1. B19 TiPt in Pmma, no. 51, +3% [001] uniaxial strain: PET-OMat-S (machine-learned potential) volume 15.9 Å³ per atom [experiment: unstrained TiPt (Pm-3m): volume 16.26 Å³/atom (diffraction)]
2. Mg2SiTeSe3 in Cm: r²SCAN volume 28.9 Å³ per atom
3. ScZrW4 in F-43m, no. 216, biaxial ε∥ = -2.25%, (111) plane: r²SCAN volume 17.9 Å³ per atom
4. Cd3ZnS3Te in Pm, no. 6, biaxial ε∥ = +1%, (010) plane: LDA volume 25.3 Å³ per atom
5. gallium arsenate in C2221, no. 20: PBEsol volume 15.0 Å³ per atom [experiment: GaAsO4 (P3121): volume 13.63 Å³/atom (293 K, diffraction)]
6. Ga5AlP2As4 in R3, no. 146, +2.4% [1-100] uniaxial strain: r²SCAN volume 22.2 Å³ per atom
7. TiMo3Si2C6 in P3m1, no. 156: HSE06 volume 11.8 Å³ per atom
8. LaYCu2O2Te2 in P4mm, no. 99: HSE06 volume 19.6 Å³ per atom